Calculated properties

## Ir7Hg in Fm-3m
DFT (LDA) results
remark: doubtful
D(E) averaged from about 0.2 eV below to about 0.2 eV above EF: 1.060 states/eV per atom

## ordered Ta2.5Nb0.5Si2 in P4/m
DFT (r2SCAN) results
V/N: 15.7 Å3/atom

## AgBaCoH6 in F-43m, on the lattice of NaBaCoH6
WC results
calculated minimum direct band gap: 1.980 eV

## RuSb in Pnma, biaxially strained by +2.4% in the (010) plane
DFT (r2SCAN) results
V/N: 18.6 Å3/atom
experiment: unstrained RuSb (Pnma): volume 18.15 Å³/atom (diffraction)

## MgGa2HfN4 in P2/m, at the lattice parameters of MgSc2HfN4
hybrid DFT (HSE06) results
E_onset (α = 10 μm⁻¹): 3.728 eV
reflectance (589 nm): 22.64 %
refractive index at 589 nm: 2.815
optical constant k at λ = 589 nm: 0.000
refractive index at 193 nm: 2.413
optical constant k at λ = 193 nm: 1.694

## CdAl2Te4 in P-42m
DFT (LDA) results
E_form: -0.40 eV atom⁻¹

## InVF6 in Fm-3m
DFT-PBEsol results
remark: doubtful: the average over energy may be far from the value at the Fermi level itself, and can even change the other way
D(E) averaged from about 0.2 eV below to about 0.2 eV above EF: 1.005 states/eV per atom

## ordered BeSiP0.5As1.5 in C2
PBEsol+D3(BJ) results
optical transition energy (median): 4.421 eV

## Sr2Ba2Mg2P2BiSb in Cm
PET-MAD-S 1.6 (machine-learned potential) results
V/N: 32.9 Å3/atom

## LiSbS2 in Pnma
rev-vdW-DF2 results
E_onset (α = 10 μm⁻¹): 2.112 eV
reflectance (589 nm): 35.66 %
refractive index at 589 nm: 3.908
optical constant k at λ = 589 nm: 0.457
refractive index at 193 nm: 1.475
optical constant k at λ = 193 nm: 1.535

## ordered Si0.5Ge0.5S2 in P-3m1
rVV10 results
bulk modulus B0: 43 GPa

## cubic double perovskite Ba2YNbO6, biaxially strained by +2.4% in the (001) plane
PET-OMAD-S (machine-learned potential) results
lowest q = 0 optical phonon frequency ν_opt (minus sign if imaginary): -90.54 1/cm

## W3VS2Se4Te2 in P3m1
DFT (LDA) results
remark: doubtful: the smearing may have much effect on the result
magnetization M: 0.00 μ_B/atom

## C6H2Cl2N2O in P212121, at the lattice parameters of C6H2Br2N2O
r²SCAN+rVV10 results
calculated minimum direct band gap: 2.256 eV

## C10H2F4O2S in P-1
DFT (LDA) results
calculated minimum direct band gap: 2.685 eV

## Mg3Sn4GeO8 in Pm, at 1.5 GPa
DFT (LDA) results
calculated minimum direct band gap: 0.822 eV

## CaGaSbS in R3m
DFT-PBEsol results
calculated minimum direct band gap: 0.716 eV

## Mn3ZnC2 in P63/mmc, opposite spins on successive (11-20) layers
AM05 results
magnetization M: 0.00 μ_B/atom

## ordered GaTe0.5Se0.5 in P-6m2, P-6m2 site ordering, fraction of unlike pairs = 0%
r²SCAN+D3(BJ) results
total energy with respect to the P-6m2 configuration with 33% unlike-atom pairs: 0.392 meV atom⁻¹

## CrTa4NbSi6 in P2/m
r²SCAN+rVV10 results
magnetization M: 0.22 μ_B/atom

## NaLi2AcSb2 in P-3m1
hybrid DFT (HSE06) results
CBM effective mass: 0.38 m_0

## In2PAs in Pm
PET-MAD-S 1.6 (machine-learned potential) results
V/N: 27.0 Å3/atom

## TiMoAuAl5 in Pmm2
DFT (r2SCAN) results
bulk modulus B0: 139 GPa

## MgTl2HfTe4 in I-42m
PET-OMAD-S (machine-learned potential) results
V/N: 31.6 Å3/atom